First-principles data

[PET-OMAD-S (machine-learned potential)] Al5GaP3As3 in #156: shear modulus (Hill average) = 39.34 GPa, Young's modulus (Hill average) = 100.4 GPa, elastic constant C11 = 135.7 GPa, elastic constant C12 = 49.51 GPa, elastic constant C13 = 39.67 GPa, elastic constant C33 = 143.3 GPa
[DFT-PBE] ordered Mg0.2Zn0.8S in #160 (remark: without LO-TO splitting): highest zone-center phonon frequency = 386 cm⁻¹
[HSEsol] PbTe, slab model of the (010) surface, ~8 Å thick: calculated smallest direct gap = 0.934 eV
[PW91] BiScInSbTe6, sheet (remark: doubtful: it includes the strain energy of another functional's geometry): energy of mixing from BiIn2SbTe6 and BiSc2SbTe6 as such sheets = 2.954 meV/atom
[WC] pyrite-type ZnSe2 (110) surface, film thickness 9.0 Å: electron affinity = 4.4 eV
[DFT (r2SCAN)] hcp Cu in P63/mmc, (10-10) surface, 10.9 Å film: work function = 4.7 eV [measured: Cu (fcc, Fm-3m): work function 4.4 eV (polycrystal)]
[DFT-PBEsol] ordered CdS0.6Se0.2Te0.2 (11-20) surface in #160, film thickness 4.2 Å: surface energy = 0.3 J/m²
[DFT (r2SCAN)] ZnMg2Si2 (001) surface in #13, film thickness 6.7 Å (remark: doubtful): density of states within about 0.2 eV of the Fermi level = 0.148 states/eV per atom
[CHGNet 0.3.0 (machine-learned potential)] wurtzite GaN (10-10) surface, film thickness 8.4 Å: surface energy = 1.0 J/m²
[HSE06@PBE] AgCl in P63mc, (10-10) surface, 7.3 Å film: calculated smallest direct gap = 2.812 eV [measured: bulk AgCl (Fm-3m): smallest direct gap 5.15 eV (single crystal, direct transition at zone centre)]
[PET-OMAD-S (machine-learned potential)] Cs2AgInCl6 double perovskite in Fm-3m: volume = 28 Å³ per atom [measured: volume 28.68 Å³/atom (213 K, diffraction)]
[DFT (LDA)] Ga5As4Sb in Cm, neutral Ga vacancy (site 1 of 5), 30-atom cell (remark: doubtful: the moment doesn't fit the electron count, so bands are partly filled on this k-mesh): calculated gap between filled and empty levels = 0.000 eV